Calculated properties

With PET-MAD-S 1.6 (machine-learned potential), we obtain for zinc-blende SiGe (F-43m) (+1.2% biaxial strain in the (110) plane) an atomic volume of 22 A^3/atom.
With r²SCAN, we obtain for SnGeN2 (I-42d) an atomic volume of 15 A^3/atom.
Calculations on Si5C3 (Pm) (at 12 GPa) with GFN1-xTB (tight binding) yield an atomic volume of 12 A^3/atom.
Calculations on BeLa3PS4 (P-43m) (+1.2% biaxial strain in the (111) plane) with GGA-PBEsol yield an atomic volume of 25 A^3/atom.
With rigid-ion Morse (force field), we obtain for MgSiO3 (C2/m) an atomic volume of 10 A^3/atom. Measurements on MgSiO3 (Pbca) find a volume of 10.39 Å³/atom (diffraction).
With r2SCAN+D3(BJ)-ATM, we obtain for CdO (cadmium oxide) (P42/mnm) an atomic volume of 17 A^3/atom. Experimentally, CdO (Fm-3m) has a volume of 12.95 Å³/atom (diffraction).
Calculations on Ti5SiN8 (F-43m) with r²SCAN yield an atomic volume of 10 A^3/atom.
Calculations on Hf2S3Se (Cm) with PBE+D3(BJ) yield an atomic volume of 22 A^3/atom.
Calculations on Ru2Sn3 (P-4c2) with PET-MAD-S 1.6 (machine-learned potential) yield an atomic volume of 19 A^3/atom. In the lab, it shows a volume of 18.88 Å³/atom (diffraction).
Calculations on Sn2Hg2STe3 (Pmmm) with GGA-PBE yield an atomic volume of 29 A^3/atom.
With PET-OMat-S (machine-learned potential), we obtain for CdSn3O4 (Pm-3m) an atomic volume of 16 A^3/atom.
With WC, we obtain for A-type Lu2O3 an atomic volume of 12 A^3/atom. Experimentally, Lu2O3 (I213) has a volume of 13.94 Å³/atom (diffraction).
Calculations on Ruddlesden-Popper Sr2ZrO4 (I4/mmm) (-4.5% biaxial strain in the (001) plane) with rigid-ion Morse (force field) yield an atomic volume of 15 A^3/atom.
Calculations on AsI3 (R-3) (at 4 GPa) with DFT-LDA yield an atomic volume of 30 A^3/atom. When AsI3 (R-3) at ambient pressure is measured, the volume is 40.19 Å³/atom (diffraction).
With MACE-MPA-0 (machine-learned potential), we obtain for rutile VO2 (P42/mnm) (-2% biaxial strain in the (001) plane) (remark: doubtful: it relaxed to a cell whose proportions differ from the given one's by over 8%) an atomic volume of 10 A^3/atom. Experiment gives unstrained VO2 (P42/mnm) a volume of 9.77 Å³/atom (diffraction).
Calculations on MgFeF4 (magnesium iron fluoride) (Cmmm) (-1.5% uniaxial strain along [001]) with GGA-PBEsol yield an atomic volume of 11 A^3/atom.